Computed values

## triclinic TaTcO4 (P-1, No. 2)
r²SCAN results
V/N: 11.2 Å³ per atom

## cubic YScF6 (Fm-3m, No. 225)
r²SCAN results
V/N: 18.4 Å³ per atom

## monoclinic LaLuF6 (C2/m, No. 12)
r²SCAN results
V/N: 12.6 Å³ per atom

## monoclinic NaBiW2O8 (P2/c, No. 13)
HSE06 results
V/N: 13.2 Å³ per atom

## rhombohedral MgHfN2 (R-3m, No. 166)
r2SCAN+rVV10 results
V/N: 11.1 Å³ per atom

## monoclinic ThRhH5 (P2_1, No. 4)
r²SCAN results
V/N: 9.5 Å³ per atom

## orthorhombic CsAgCl2 (Cmcm, No. 63)
optB86b-vdW results
V/N: 29.2 Å³ per atom
lab value: volume 29.84 Å³/atom (diffraction)

## trigonal K2TeO3 (P-3, No. 147)
r²SCAN results
V/N: 20.1 Å³ per atom
lab value: volume 20.11 Å³/atom (diffraction)

## hexagonal Lu5Ag3F18 (P-6, No. 174)
HSE06 results
V/N: 12.9 Å³ per atom

## Sc4CSb2 (I4/mmm), no spin
r²SCAN results
V/N: 20.9 Å³ per atom

## orthorhombic Ca2CuSi3 (Pmma, No. 51)
PBE results
V/N: 20.4 Å³ per atom

## RbZr2F9 (P321)
PBE results
V/N: 21.7 Å³ per atom

## SbAsF6 (R3m)
r2SCAN+D4 results
V/N: 16.8 Å³ per atom

## tetragonal Si2O3Br2 (I4_1, No. 80)
r2SCAN+rVV10 results
V/N: 20.1 Å³ per atom

## tetragonal SrLaMn2O5 (P4/mmm, No. 123)
r2SCAN+U results
V/N: 13.4 Å³ per atom

## monoclinic Tl2SrTa2O7 (C2/m, No. 12)
r2SCAN+rVV10 results
V/N: 14.8 Å³ per atom